| Formula | Space group | System | Functional | Remark | Result | expt. |
|---|---|---|---|---|---|---|
| CuF₆Pd₂ | P2₁/c | - | r2SCAN meta-GGA | - | largest local moment 1.35 Bohr magnetons; Js 0.00 T; min(E_non-FM) − EFM -71 meV per magnetic atom | - |
| GaN₃Zn₃ | Pnma | - | r2SCAN meta-GGA | - | E_f -0.17 eV per atom | - |
| CuWO4 | C2/c | - | r2SCAN+U | - | crystal density 4.59 g/cm³; energy above the convex hull of competing phases 105 meV per atom | CuWO4 (distorted wolframite, P-1): density 7.79 g/cm³ (single crystal, X-ray density, X-ray diffraction) |
| Cu5O4 | P-1 | - | HSE06 hybrid DFT | - | largest local moment 0.71 Bohr magnetons; Js 0.00 T | - |
| Co₃Ni | Pmmn | double counting: fixed, bands: r2scan, kelvin: 600 | r2SCAN+DMFT at 600 K with a fixed double counting | - | smaller of the magnetic-ion shares of the valence and conduction band edge states in DMFT, taken as 0 when no gap exists or a wide band sets it 0.00 %; mean long-time local moment on cobalt in dynamical mean-field theory 0.72 Bohr magnetons | - |
| FeO₄V | Cc | - | r2SCAN+U | - | largest local moment 3.89 Bohr magnetons; Js 0.00 T; min(E_non-FM) − EFM -109.6 meV per magnetic atom | FeO4V (P-1): ordered moment 4.51 μB (for Fe, the largest of three sites, along the ellipse's major axis, at 2 K, by neutron diffraction) |
| In₅Mg₃RuTc | R3m | nonmagnetic calculation | r2SCAN meta-GGA | - | average volume per atom 24.0 A^3/atom | - |
| PdS₂Ti | P4/mmm | - | r2SCAN+rVV10 | the magnetic order is undecided | largest local moment 0.39 Bohr magnetons; Js 0.09 T; magnitude of the spin polarization at the Fermi level 33 %; min(E_non-FM) − EFM 3 meV per magnetic atom | - |
| CuMn₂NaSe₃ | Cmcm | - | r2SCAN meta-GGA | - | stabilisation energy of the lowest-energy order found (collinear or non-collinear) with respect to the candidate's own magnetic order 9.5 meV per magnetic atom; energy gain of noncollinear order at fixed geometry 8.5 meV per magnetic atom; ∠(Si, Sj) for the closest spins that are neither parallel nor antiparallel 120 °; energy lowering from the most stable collinear to a non-collinear spin structure 9.3 meV per magnetic atom; noncoplanar energy gain ΔE vs. the lowest collinear or coplanar spin arrangement 0.0 meV per magnetic atom; energy of the FM state above the lowest magnetic order (collinear or noncollinear) 99 meV per magnetic atom | - |
| Sc4MgSi2 | Ibam | - | r2SCAN meta-GGA | - | crystal density 2.98 g/cm³; energy above the convex hull of competing phases 28 meV per atom; cohesive energy 4.48 eV per atom; density of states at the Fermi energy 0.63 per eV per atom | - |
| Lu2MgSnO6 | P21/c | - | r2SCAN meta-GGA | - | shear modulus of elasticity 81 GPa; modulus of elasticity 208 GPa | - |
| AlO₃Ru | P2₁/c | - | r2SCAN meta-GGA | - | average volume per atom 9.6 A^3/atom | - |
| ZnGaAsPo | P63mc | - | r2SCAN meta-GGA | - | average volume per atom 26.9 A^3/atom | - |
| BaInNiO₄ | P2₁/c | - | r2SCAN+U | the magnetic order is undecided | magnetization M 0.14 μ_B/atom | - |
| Al₂S₅SrZn | P2₁/c | - | r2SCAN meta-GGA | - | calculated energy band gap 3.77 eV | - |
| BaCs₁₂I₁₄(145̄0) surface | R3̄ | - | r2SCAN meta-GGA | - | specific surface energy 0.13 J m⁻² | - |
| calcite-type BO₃V | - | double counting: following, bands: pbesol, kelvin: 600 | PBEsol+DMFT at 600 K | - | smaller of the magnetic-ion shares of the valence and conduction band edge states in DMFT, taken as 0 when no gap exists or a wide band sets it 90 % | - |
| CrRu₃Si₃ | Pnma | - | r2SCAN meta-GGA | - | shear modulus of elasticity 108 GPa; modulus of elasticity 282 GPa | - |
| Mg₃Mn₂N₄ | P1 | - | r2SCAN meta-GGA | - | E_f -0.76 eV per atom | - |
| AsFeNiSb(001) surface | P2₁/m | - | r2SCAN meta-GGA | - | specific surface energy 0.76 J m⁻² | - |
| Co₆GaGe(213̄0) surface | P6̄m2 | - | r2SCAN meta-GGA | - | specific surface energy 1.57 J m⁻² | - |
| AsCCr₃ | Cmcm | - | GGA-PBEsol | - | shear modulus of elasticity 113 GPa; modulus of elasticity 290 GPa | - |
| Cs3CoFe3O8 | P1 | - | HSE06 hybrid DFT | - | magnetization M 1.33 μ_B/atom | - |
| Cd₄F₄H₆MgO₈Pb | Pm | - | HSE06 hybrid DFT | - | calculated energy band gap 2.25 eV | - |